| Formula | Space group | System | expt. | Functional | Remark | Calculated lowest direct bandgap [eV] |
|---|---|---|---|---|---|---|
| ScSr2O3Cl(100) | P4/nmm | d_slab = 8.1 Å | - | DFT-PBEsol | - | 3.587 |
| BiSrO2Br(010) | P21/m | d_slab = 10.6 Å | - | HSEsol | - | 4.155 |
| Cd5S2Se3(100) | Imm2 | d_slab = 6.3 Å | - | DFT-r2SCAN | - | 1.984 |
| Ga4InP5(11-20) | R3m | d_slab = 5.9 Å | - | DFT-HSE06 | - | 1.327 |
| Zn5S2SeTe2(11-20) | R3m | d_slab = 8.1 Å | - | DFT (LDA) | - | 1.847 |
| Ga4AlPSb4 | Imm2 | - | - | DFT-HSE06 | - | 0.869 |
| InSbSTe2 | Pm | 2D form, 2 layers thick | - | rVV10 | - | 0.414 |
| Cu2Ca3O5(010) | Immm | d_slab = 3.8 Å | - | DFT-HSE06 | - | 0.639 |
| SrAc2S2H4 | I4/mmm | - | - | DFT-HSE06 | - | 2.833 |
| GaIn4P4As(010) | Imm2 | d_slab = 6.2 Å | - | HISS | - | 1.552 |
| Cd3MgSeTe3(11-20) | P3m1 | d_slab = 9.0 Å | - | DFT (LDA) | - | 1.741 |
| Ba3AlN3 | P63/m | (0001) surface, 11.1 Å film | - | r2SCAN+D3(BJ)-ATM+SOC | - | 0.934 |
| Ca3STe2 | P63/mmc | (10-10) surface, 7.3 Å film | - | DFT-HSE06 | doubtful: the cells may differ in a second way, such as a distortion that only some of them made, so their differences needn't come from the stated change | 1.247 |
| AlGa2B2As5 | Cm | - | - | DFT-PBEsol | - | 0.278 |
| In3P2Sb(110) | Cmc21 | d_slab = 4.2 Å | - | GW (G0W0 from r2SCAN) | - | 3.296 |
| Ge2Bi2S5 | P-3m1 | 2D form, 1L | - | rVV10 | - | 0.978 |
| Pb2SeTe(010) | C2/m | d_slab = 4.4 Å | bulk PbSe0.5Te0.5 (alloy, Fm-3m): band gap = 0.3 eV (300 K, optical gap) | BEEF-vdW | - | 1.449 |
| sodium carbide | Immm | - | - | HSE12 | - | 5.228 |
| B3N2P(100) | I-4m2 | d_slab = 5.5 Å | - | r2SCAN+D3(BJ)-ATM | - | 1.678 |
| PtGeS | Pca21 | (100) surface, 5.9 Å film | - | DFT-r2SCAN | - | 1.692 |
| Mo5S7SeTe2 | Cm | 2D form, 2 layers thick | - | HISS | - | 1.818 |
| CdMgTe2 | R3m | - | - | DFT-HSE06 | - | 2.084 |
| IrLiCs2Br6(11-20) | P-3m1 | d_slab = 14.9 Å | - | HISS | - | 3.723 |
| InGeGaTe3 | P3m1 | (11-20) surface, 4.2 Å film | - | DFT-r2SCAN | - | 0.808 |